[r²SCAN] Na3Pd20P6 in Fm-3m: enthalpy of formation = -0.53 eV per atom
[rev-vdW-DF2] TbIBr2 in C2/m: enthalpy of formation = -1.74 eV per atom
[r2SCANh] Zn2SiO4 phase II: enthalpy of formation = -2.28 eV per atom [measured: Zn2SiO4 (R-3): formation enthalpy = -1636.7 kJ/mol (298 K)]
[r2SCAN+rVV10] KCuTe in P6_3/mmc: enthalpy of formation = -0.69 eV per atom
[r²SCAN] Li2CdZnP2 in R3m: enthalpy of formation = -0.60 eV per atom
[r²SCAN] Ca9Si5 in P6_3/m: enthalpy of formation = -0.51 eV per atom
[r²SCAN] MgRu2Si in Cmcm: enthalpy of formation = -0.41 eV per atom
[r2SCAN+rVV10] beta-NaAlO2: enthalpy of formation = -2.84 eV per atom [measured: formation enthalpy = -1135.1 kJ/mol (298 K)]
[r²SCAN] Fe2Ni in Cmcm: enthalpy of formation = -0.04 eV per atom
[r2SCAN+rVV10] Ga2V4O9 in P-3c1: enthalpy of formation = -2.48 eV per atom
[r²SCAN] Ta4Nb5 in I4/mmm: enthalpy of formation = 0.00 eV per atom
[r2SCAN+U+rVV10] scheelite-type BaMoO4: enthalpy of formation = -2.65 eV per atom [measured: formation enthalpy = -1550 kJ/mol (scheelite, tetragonal, powder, 298.15 K, solution calorimetry)]